First-principles data

TiSn2S3Se3, isolated sheet by hybrid DFT (HSE06) => calculated band gap 0.78 eV
rock-salt MgS (space group Fm-3m) by GW (G₀W₀@PBE) => calculated band gap 4.23 eV
Zn2P2O7 (space group C2/m), at the lattice parameters of Zn2As2O7 by DFT (PBE) => calculated band gap 2.86 eV
H (space group Cmmm), strained +1.5% in shear between [010] and [100] by r2SCAN+D3(BJ) (remark: doubtful) => calculated band gap 8.97 eV; vs experimental value: unstrained H2 (solid, P63/mmc): band gap = 15.0 eV (solid molecular hydrogen)
zinc-blende GaP by GW (G₀W₀@PBE) => calculated band gap 2.20 eV; vs experimental value: band gap = 2.26 eV (300 K)
Zn2CdS3 (space group P3m1), at the lattice parameters of CdZn2Se3 by HSE06@PBE => calculated band gap 2.21 eV
CSi5N8 (space group I-4), uniaxially strained by -1% along [001] by DFT (PBEsol) => calculated band gap 2.16 eV
cubic LiI by GW (G₀W₀@PBE) => calculated band gap 6.14 eV; vs experimental value: band gap = 6.1 eV (rock salt, mostly low-temperature values)
RuCo3GeSi3 (space group R3) by DFT (PBE) => calculated band gap 0.00 eV
defect chalcopyrite Ga2CdSe4 by GLLB-SC => calculated band gap 2.55 eV; vs experimental value: band gap = 2.43 eV (defect chalcopyrite, 298 K)
Fe3Y (space group R-3m), -2.4% biaxial strain parallel to (0001) by DFT (r2SCAN) => calculated band gap 0.00 eV
SrTiO3 (space group R3m) by GW (G₀W₀@PBE) => calculated band gap 3.72 eV; vs experimental value: SrTiO3 (Pm-3m): band gap = 3.2 eV (bulk)
Sb2S3, isolated sheet, +1.6% equibiaxial in-plane strain by DFT (PBEsol) => calculated band gap 1.12 eV
ZrSnGe2Si2N8 (space group Pm), -1.5% biaxial strain parallel to (010) by DFT (PBE) => calculated band gap 1.91 eV
WSTe (space group P-6m2), uniaxially strained by +3.6% along [11-20] by optB88-vdW => calculated band gap 0.00 eV
Hg3Pb3S2Se4 (space group P4mm) by hybrid DFT (HSE06) => calculated band gap 0.00 eV
Mo2SeTe3, isolated sheet by DFT (PBEsol) => calculated band gap 1.23 eV
HfSi3C4 (space group P3m1), 6 GPa by DFT (PBE) => calculated band gap 0.90 eV
ReMoS2Te2 (space group Imm2), +3% biaxial strain parallel to (001) by DFT (PBE) => calculated band gap 0.00 eV
AlScLa2O6 (space group Fm-3m) by HSEsol => calculated band gap 4.42 eV
SnSi3 (space group R3m), +4.5% biaxial strain in the (0001) plane by hybrid DFT (HSE06) => calculated band gap 0.49 eV
ZnCdMg2O4 (space group P3m1), +2.4% biaxial strain parallel to (11-20) by HSE06@PBE => calculated band gap 2.02 eV
Nb2WMoS8 (space group Cm), -3.6% biaxial strain in the (100) plane by GFN1-xTB (tight binding) => calculated band gap 0.00 eV
Ag2TaNbO6 (space group R-3) by mBJ => calculated band gap 1.72 eV
HfSSe (space group P3m1), +1% biaxial (0001) strain at constant perpendicular cell length by DFT (LDA) => calculated band gap 0.57 eV
Ag2O3 (space group Fdd2) by HSE06@PBE => calculated band gap 1.68 eV
CuLaOSe (space group P4/nmm), -1% biaxial strain parallel to (110) by PBEsol0 => calculated band gap 3.32 eV; vs experimental value: unstrained CuLaOSe (P4/nmm): band gap = 2.82 eV
NbMnS4 (space group Amm2) by DFT (LDA) => calculated band gap 0.00 eV
Ga2ZnO4 spinel, +3.6% axial strain along [111] at fixed cross-section by AM05 => calculated band gap 2.17 eV
WHfO5 (space group Cm), -0.5% biaxial strain parallel to (100) by DFT (PBE) => calculated band gap 0.85 eV
TiHf3O8 (space group I-42m) by hybrid DFT (HSE06) => calculated band gap 5.04 eV
InScO3 (space group R3c), -2% biaxial strain parallel to (0001) by DFT (PBEsol) => calculated band gap 2.94 eV